DFT results

* BiSnSbTe4, nanosheet, in-plane εxx = εyy = -1.5%: GLLB-SC hole effective mass (harmonic mean over directions) 0.210 m₀
* BiCa6SbN2 in Fm-3m: GGA-PBEsol hole effective mass (harmonic mean over directions) 0.121 m₀, GH 52.16 GPa, Hill-averaged Young's modulus 121.6 GPa, elastic modulus C11 130.1 GPa, elastic modulus C12 25.92 GPa
* Sn3SiO8 in Cmmm: GGA-PBE hole effective mass (harmonic mean over directions) 1.582 m₀
* GeSi3O8 in C2, -1.5% strain along the [010] axis, no transverse cell relaxation: optB88-vdW hole effective mass (harmonic mean over directions) 2.383 m₀, strain-induced change in total energy 0.510 meV per atom, σ_uniaxial (tensile > 0) -0.654 GPa
* Ga2ScBP4 in Pm: GLLB-SC hole effective mass (harmonic mean over directions) 0.714 m₀
* Ga4P2AsSb in Cm: LDA (remark: doubtful: the gap is so narrow that the bands may be inverted) hole effective mass (harmonic mean over directions) 0.106 m₀
* MgSnS2 in P4/nmm: rVV10 hole effective mass (harmonic mean over directions) 1.139 m₀
* Al4N3P in P-6m2: vdW-DF hole effective mass (harmonic mean over directions) 1.490 m₀
* ZnIn2Se4 (zinc indium selenide) in Ama2: GGA-PBEsol hole effective mass (harmonic mean over directions) 0.247 m₀, E − E(I-4 ordering) 11.37 meV per atom
* SnTiPb2O6 in Pmm2: GGA-PBE hole effective mass (harmonic mean over directions) 0.614 m₀
* Na2O (sodium oxide) in Fm-3m: GGA-PBEsol (remark: doubtful) hole effective mass (harmonic mean over directions) 4.870 m₀
* ScTaO4 (scandium tantalate) in Pc, pressurized to 12 GPa: TPSS (remark: doubtful) hole effective mass (harmonic mean over directions) 1.366 m₀
* SnZrBa2O6 in Fm-3m, pressurized to 4 GPa: GGA-PBEsol (remark: doubtful) hole effective mass (harmonic mean over directions) 1.166 m₀
* TaSrSbO6 in F-43m, in the CaTaSbO6 lattice: GGA-PBEsol (remark: doubtful) hole effective mass (harmonic mean over directions) 1.409 m₀
* TaNbO5 in Pm, +2.4% biaxial strain in the (010) plane: GGA-PBE (remark: doubtful) hole effective mass (harmonic mean over directions) 2.181 m₀
* MnCdCl4, nanosheet, +2% in-plane uniaxial strain perpendicular to the shortest lattice vector: GGA-PBEsol (remark: doubtful) hole effective mass (harmonic mean over directions) 1.375 m₀
* zinc-blende copper(I) chloride in F-43m: GGA-PBE hole effective mass (harmonic mean over directions) 0.803 m₀, GH 10.34 GPa, Hill-averaged Young's modulus 29.00 GPa, elastic modulus C11 56.92 GPa, elastic modulus C12 45.19 GPa [lab value: hole mass 2 m_e (experimental value from a literature table), shear modulus 8.9 GPa, Young's modulus 24.8 GPa, C11 45.4 GPa (single crystal, 300 K), C12 36.3 GPa (cubic, single crystal, 298 K)]
* WTiO5 in Pm, +1% (001) biaxial strain: r²SCAN hole effective mass (harmonic mean over directions) 2.008 m₀, strain-induced change in total energy 3.295 meV per atom, mean in-plane stress (negative in compression) 4.776 GPa
* Al2SeS in R3m: LDA hole effective mass (harmonic mean over directions) 0.479 m₀
* Hf2CaBaO6 in Fm-3m, in the BaCaTi2O6 lattice: PBEsol+U hole effective mass (harmonic mean over directions) 0.539 m₀
* Si2As3PO14 in P1: GGA-PBE hole effective mass (harmonic mean over directions) 2.382 m₀
* Ge2SSe in Pmn2_1: rev-vdW-DF2 hole effective mass (harmonic mean over directions) 0.314 m₀, GH 20.08 GPa, Hill-averaged Young's modulus 48.92 GPa, Poisson's ratio from the Hill-averaged bulk and shear moduli 0.218
* Hf2ScNaO6 in I-42m, pressurized to 8 GPa: optB88-vdW hole effective mass (harmonic mean over directions) 1.250 m₀
* Zn5MgO6 in R3: GGA-PBE hole effective mass (harmonic mean over directions) 0.584 m₀
* MoWS3Se in P3m1, (0001) in-plane biaxial strain of +2%, no out-of-plane cell relaxation: rev-vdW-DF2 hole effective mass (harmonic mean over directions) 0.723 m₀, strain-induced change in total energy 11.55 meV per atom, mean in-plane stress (negative in compression) 4.996 GPa
* alpha-cristobalite silica in P4_12_12: LDA hole effective mass (harmonic mean over directions) 1.947 m₀
* HfLi8O6 in R-3: mBJ hole effective mass (harmonic mean over directions) 1.838 m₀
* MoW3S4Se4 in P3m1, (0001) in-plane biaxial strain of -3%, no out-of-plane cell relaxation: PBE+D3(BJ) (remark: doubtful) hole effective mass (harmonic mean over directions) 0.916 m₀
* SbB5N6 in Cm, in the AlB5N6 lattice: LDA hole effective mass (harmonic mean over directions) 0.723 m₀
* NbTaLu2O8 in P2: GGA-PBE hole effective mass (harmonic mean over directions) 2.093 m₀
* WMoS2Se2 in P-6m2: GGA-PBE hole effective mass (harmonic mean over directions) 0.751 m₀
* Zn2LiNa3S4 in Imm2, uniaxial strain ∥ [100]: +2.4%: GGA-PBE (remark: doubtful) hole effective mass (harmonic mean over directions) 0.692 m₀